First-principles data

crystal  space group  system  method  remark  result  lab value
Ba3SrGe2O8  #38  +1.5% shear strain between [100] and [010]  HSE06  -  calculated band gap 4.28 eV  -
K2MnCl4Br2  I4/mmm  -1.2% uniaxial strain along [001]  WC  -  largest spin moment on one atom 2.938 μB  -
EuPtGe3  #107  -  LDA (VWN)  -  net moment 1.36 μB per atom  saturation moment per atom 1.3 μB (BaNiSn3-type tetragonal, single crystal, in a saturating field, 1.85 K, magnetisation)
FePt5  Cmmm  no spin  RPA@PBEsol  doubtful: it includes the strain energy of another functional's geometry  energy relative to the ferromagnetic start 1148 meV per Fe atom  -
Y2S2Se  #12  -  HSE06  -  density 3.954 g/cm³; mean distance to the nearest neighbour 2.744 Å; lattice constant a 6.777 Å; lattice constant b 12.38 Å; lattice constant c 6.786 Å; β of the conventional cell 108.8 °  -
NiPd3  #65  -  HSE06  -  lowest optical phonon at the zone centre (negative if imaginary) 64.81 cm⁻¹  -
Mg2STe  Pmc21  -  GGA-PBEsol  -  calculated smallest direct gap 2.109 eV  -
Hf2TiS2Se4  P3m1  -  r²SCAN  doubtful: it includes the strain energy of another functional's geometry  energy of formation -1.54 eV per atom  -